[r²SCAN0] ordered In0.5Ga0.25Al0.25As in P-4m2, tetragonal: calculated band gap = 2.0 eV
[PBEsol+U] Cd6SSe4Te in P3m1, trigonal: calculated band gap = 0.0 eV
[HSE] LaNi2P2 in I4/mmm, tetragonal, +2% equibiaxial strain in (001): calculated band gap = 0.0 eV [lab value: unstrained LaNi2P2 (I4/mmm): band gap = 0 eV (metallic, no gap)]
[r²SCAN] HfTe2 in P63mc, hexagonal: calculated band gap = 0.0 eV